Task: estimate the GGA-PBE result for orthorhombic Sn4Si3GeO16 in Pmm2, no. 25 (remark: doubtful: the cell and its end members may not have kept one structure).
Answer: E_mix (ref. SnGeO4 and SnSiO4, both I41md) 4.180 meV atom⁻¹

Task: estimate the GGA-PBEsol result for substitutional Al on the Ge site (AlGe) (site 1 of 3) in monoclinic SnGe3Si2N8 in Pm, no. 6 (16.7% Al substitution).
Answer: a-axis length 8.018 Å, lattice constant b 3.083 Å, lattice constant c 8.110 Å, average bond length at the dopant site (4 nearest neighbors) 1.886 Å and per-atom volume change ΔV/V0 0.740 %

Task: estimate the GGA-PBE result for a neutral vacant Ga site (VGa) in a sheet of GaS (gallium(II) sulfide) (36-atom simulation cell) (remark: doubtful).
Answer: net μ_spin per cell 1 μB

Q: What does GGA-PBE give for ilmenite-type sodium niobate?
A: The volume per atom is 13.3 A^3/atom.
Measurements on NaNbO3 (R-3) find a volume of 12.83 Å³/atom (diffraction).

Q: What does GGA-PBE give for substitutional Sc on the Al site (ScAl) (site 3 of 6) in trigonal Al3N2P in P3m1, no. 156 (on 1 of 18 sublattice sites)?
A: The a-axis length is 3.385 Å, the lattice constant c is 16.59 Å, the average bond length at the dopant site (3 nearest neighbors) is 2.169 Å and the per-atom volume change ΔV/V0 is 1.630 %.

Task: estimate the PET-OMat-S+D3(BJ) (machine-learned potential) result for rhombohedral ZnGeN2 (zinc germanium nitride) in R3m, no. 160.
Answer: ΔEf -0.16 eV/atom

Task: estimate the r2SCAN+D3(BJ)-ATM result for orthorhombic VMo3S8 in Imm2, no. 44 (remark: doubtful).
Answer: density of electronic states g(E) within roughly 0.4 eV on either side of the Fermi level 0.228 states/eV per atom

Q: What does GGA-PBE give for the (11-20) hexagonal Cd2Y surface in P6/mmm, no. 191 (slab thickness = 7.4 Å)?
A: The density of electronic states g(E) within roughly 0.2 eV on either side of the Fermi level is 1.238 states/eV per atom.

Task: estimate the PBE+D3 result for orthorhombic Al3P2As in Imm2, no. 44 (remark: doubtful).
Answer: electron band mass 0.32 m₀

Q: What does RPBE give for a neutral interstitial H atom (H_i) in tetragonal ZrOSe in P4/nmm, no. 129 (pure-element reservoirs, 24-atom supercell) (remark: doubtful: it includes the strain energy of another functional's geometry)?
A: The ΔEf is 2.16 eV.

Q: What does GFN1-xTB (tight binding) give for substitutional Cl on the S site (ClS) (next to 3 W) in hexagonal WNbS4 in P-6m2, no. 187 (on 1 of 16 sublattice sites)?
A: The density of electronic states g(E) within roughly 0.4 eV on either side of the Fermi level is 0.481 states/eV per atom.

Q: What does DFT-LDA give for the (11-20) surface of Cd2Hg2ZnTe5 in R3m (4.6 Å film)?
A: The valence band maximum below the vacuum level is 5.49 eV.

Task: estimate the GGA-PBE result for the (11-20) hexagonal ordered Hf0.5Zr0.5N surface in P-6m2, no. 187 (slab thickness = 9.5 Å).
Answer: workfunction 3.81 eV

Task: estimate the GGA-PBE result for a neutral Hf interstitial (Hf_i) in monoclinic Zr4HfC2N3 in C2/m, no. 12 (30-atom simulation cell).
Answer: max. displacement of host atoms 0.650 Å

Task: estimate the vdW-DF2 result for a neutral Hf interstitial (Hf_i) in 1T-hafnium disulfide (-3% biaxial (0001) strain, 27-atom supercell, Hf-rich conditions) (remark: doubtful: it includes the strain energy of another functional's geometry).
Answer: ΔEf -0.06 eV

Task: estimate the GGA-PBE result for the (100) facet of tetragonal YTaO4 (yttrium tantalate) in I-4m2, no. 119 (slab thickness = 4.0 Å).
Answer: valence band maximum below the vacuum level 7.00 eV